Computed values

Task: estimate the DFT-LDA result for C_N in wurtzite indium mononitride (under -1.5% of biaxial strain in the (0001) plane, 1 in 18) (remark: doubtful: it includes the strain energy of another functional's geometry).
Answer: ΔE_sub 3.75 eV

Task: estimate the r2SCAN meta-GGA result for fcc aluminium.
Answer: volume per atom 15.9 Å³ per atom
In experiments on Al (Fm-3m), the volume is 16.60 Å³/atom (diffraction).

Q: What does DFT (PBEsol) give for a (010)-oriented surface of lead tin sulfide PbSnS₂ (Amm2) (6.2 Å film)?
A: The electron affinity is 4.08 eV.

Q: What does r2SCAN meta-GGA give for face-centered cubic iridium?
A: The density of states within about 0.4 eV of the Fermi energy is 0.894 states/eV per atom, the orientationally averaged unscreened plasma frequency is 10.88 eV and the ρ × λ (directional average) is 3.697 10⁻¹⁶ Ω m².
In experiments on Ir (Fm-3m), the product of resistivity and mean free path is 3.8 10⁻¹⁶ Ω m² (film, 295 K, by Fuchs' model, Fuchs-Sondheimer fit of resistivity against thickness).

Task: estimate the DFT (PBEsol) result for Nb₃TaSe₁₆I₂ (I222).
Answer: mean separation ⟨d⟩ between niobium and its 8 closest neighbors 2.648 Å

Task: estimate the DFT (PBE) result for a neutral Al vacancy in AlSb (Cmc21) (under -1% of biaxial strain in the (10-10) plane, 32-atom cell, Sb-rich).
Answer: ΔE_f 2.16 eV

Task: estimate the r2SCAN meta-GGA result for the magnesium zinc cadmium oxide MgZnCd₂O₄ (Cmc2₁).
Answer: reciprocal of the direction-averaged inverse hole effective mass 0.665 m0 and alloy formation enthalpy from the Cmc21 parent compounds MgZn₃O₄ and MgCd₃O₄ 5.834 meV atom⁻¹

Q: What does PET-OMat-S (machine-learned potential) give for a (010)-oriented surface of gallium aluminum nitride Ga₂AlN₃ (Imm2) (4.7 Å film)?
A: The surface energy is 1.82 J/m².

Q: What does DFT (PBE) give for neutral Va_Mg in ZnMgGeO₄ (I2₁2₁2₁) (28-atom cell, from the pure elements)?
A: The ΔE_f is 8.94 eV.

Q: What does DFT (PBEsol) give for Pt_Ni in Ni-Cu compound Ni₂Cu₃ (R3̄m) (7.14% Pt)?
A: The density of states within about 0.4 eV of the Fermi energy is 0.847 states/eV per atom.

Q: What does PBE+D3(BJ) give for a two-dimensional crystal of TiSSe (P3m1) (1 layer)?
A: The work function is 5.38 eV.

Task: estimate the DFT (PBEsol) result for ordered InP₀.₄As₀.₆ (C2).
Answer: a 13.40 Å, b 6.022 Å, c 9.479 Å, ρ 5.273 g cm⁻³, mean nearest-neighbour distance 2.577 Å and mean separation ⟨d⟩ between phosphorus and its 4 closest neighbors 2.556 Å

Task: estimate the DFT-LDA result for a neutral Se-on-Ge antisite in Sn2GeSSe5 (P1) (36-atom cell).
Answer: calculated width of the largest electronic gap close to E_F 0.205 eV and calculated ε(lowest unoccupied) − ε(highest occupied) 0.205 eV

Q: What does DFT-LDA give for the (11-20) surface of CdSnSb2 (P3m1) (9.2 Å film)?
A: The calculated minimum direct band gap is 0.369 eV.

Q: What does DFT (PBEsol) give for ordered W₀.₅Mo₀.₅N(112̄0) surface (P3m1) (8.7 Å film)?
A: The mean nearest-neighbour distance is 1.979 Å, the geometric slab thickness excluding atomic radii is 7.583 Å and the shortest nearest-neighbor distance is 1.920 Å.

Q: What does optB88-vdW give for a (001)-oriented surface of PtAs₂ (platinum diarsenide) (C2/m) (5.5 Å film) (remark: doubtful: it includes the strain energy of another functional's geometry)?
A: The surface energy is 0.52 J/m².